{"compound": "ordered Ca0.5Ba0.5TiO3", "space_group": "#123", "method": "hybrid DFT (HSE06)", "theoretical electronic band gap [eV]": 3.14}
{"compound": "Ge2SbGaTe5", "space_group": "#156", "system": "(0001) plane strained biaxially by +3%", "method": "LDA+SOC", "theoretical electronic band gap [eV]": 0.00}
{"compound": "RuCo2NiSi8", "space_group": "#10", "method": "DFT-LDA", "theoretical electronic band gap [eV]": 0.00}
{"compound": "PbSrF4", "space_group": "R-3m", "method": "HSE06@PBE", "theoretical electronic band gap [eV]": 5.85}
{"compound": "ordered Sn0.5Si0.5C", "space_group": "#156", "system": "in the PbSiC2 lattice", "method": "DFT (PBEsol)", "theoretical electronic band gap [eV]": 0.99}
{"compound": "LiPt4Au2Cd", "space_group": "#47", "system": "(001) plane strained biaxially by +2.4%", "method": "DFT-LDA", "theoretical electronic band gap [eV]": 0.00}
{"compound": "Cs6OCl4", "space_group": "R-3c", "system": "on the lattice of Cs6OBr4", "method": "LAK", "theoretical electronic band gap [eV]": 2.14}
{"compound": "ordered Ba1.5Sr0.5ZrO4", "space_group": "#38", "method": "DFT (PBE)", "theoretical electronic band gap [eV]": 3.18}
{"compound": "CoAg", "space_group": "P-6m2", "system": "no spin", "method": "SCAN", "theoretical electronic band gap [eV]": 0.00}
{"compound": "LaTaO4", "space_group": "P-4m2", "method": "GW (G0W0 from PBE)", "theoretical electronic band gap [eV]": 3.11}
{"compound": "TiCoIrAl", "space_group": "#99", "method": "DFT (PBE)", "theoretical electronic band gap [eV]": 0.00}
{"compound": "WTiN", "space_group": "#31", "method": "LAK", "theoretical electronic band gap [eV]": 0.00}
{"compound": "AlCl3", "space_group": "C2/m", "system": "at 1 GPa", "method": "PBE+D3(BJ)", "theoretical electronic band gap [eV]": 5.04}
{"compound": "TiNbVN3", "space_group": "Imm2", "method": "SCAN", "theoretical electronic band gap [eV]": 0.00}
{"compound": "InHF2", "space_group": "#123", "method": "GW (G0W0 from PBE)", "theoretical electronic band gap [eV]": 3.17}
{"compound": "MoSeTe", "system": "nanosheet, +0.75% in-plane biaxial strain", "method": "DFT-LDA", "remark": "doubtful: the gap is so narrow that the bands may be crossed or inverted", "theoretical electronic band gap [eV]": 0.10}
{"compound": "Hf4PtSi3", "space_group": "#6", "system": "(001) plane strained biaxially by +4.5%", "method": "DFT (PBE)", "theoretical electronic band gap [eV]": 0.00}
{"compound": "Ti3C2Si", "space_group": "#194", "method": "WC", "theoretical electronic band gap [eV]": 0.00, "experiment": "band gap 0 eV (a metal, no gap)"}
{"compound": "ordered Hf0.75Zr0.25S1.25Se0.75", "space_group": "#6", "system": "+1.5% strain applied along the [100] axis", "method": "hybrid DFT (HSE06)", "theoretical electronic band gap [eV]": 1.21}
{"compound": "ordered Cd0.2Zn0.8Se", "space_group": "#119", "system": "(001) plane strained biaxially by -1.2%", "method": "DFT (PBE)", "theoretical electronic band gap [eV]": 0.92, "experiment": "Cd0.2Zn0.8Se (alloy, zincblende, F-43m): band gap 2.37 eV (film, 300 K, spectroscopic ellipsometry)"}
{"compound": "ordered Zn0.5Hg0.5Te", "space_group": "#160", "method": "LDA+U", "theoretical electronic band gap [eV]": 0.00}
{"compound": "LuScSi2O7", "space_group": "#15", "method": "hybrid DFT (HSE06)", "theoretical electronic band gap [eV]": 6.48}
{"compound": "R8 Ge", "system": "(0001) plane strained biaxially by +2.4%", "method": "DFT-LDA", "theoretical electronic band gap [eV]": 0.00}
{"compound": "CsKMgSe2", "space_group": "#115", "system": "3 GPa", "method": "HSE06@PBE", "theoretical electronic band gap [eV]": 2.74}
{"compound": "Sn2GeSe3", "space_group": "P-3m1", "system": "+3% biaxial strain in the (10-10) plane", "method": "DFT-LDA", "theoretical electronic band gap [eV]": 0.00}
{"compound": "ordered InP0.5As0.5", "space_group": "#156", "method": "DFT (r2SCAN)", "theoretical electronic band gap [eV]": 0.45}
{"compound": "Li2BiNbO6", "space_group": "#146", "method": "GW (G0W0 from PBE)", "theoretical electronic band gap [eV]": 2.38}
{"compound": "Cd3NiS4", "space_group": "#38", "method": "DFT (PBEsol)", "theoretical electronic band gap [eV]": 0.00}
{"compound": "SrO2", "space_group": "#65", "system": "4 GPa", "method": "rev-vdW-DF2", "theoretical electronic band gap [eV]": 2.43}
{"compound": "Y2S3", "system": "sheet, on the lattice of Y2Se3", "method": "HSE06@PBE", "theoretical electronic band gap [eV]": 3.67}
{"compound": "MoSiC2", "space_group": "#186", "method": "AM05", "theoretical electronic band gap [eV]": 0.00}
{"compound": "InGa2P3", "space_group": "P3m1", "system": "-3.6% biaxial strain in the (11-20) plane", "method": "GW (G0W0 from LDA)", "theoretical electronic band gap [eV]": 1.40}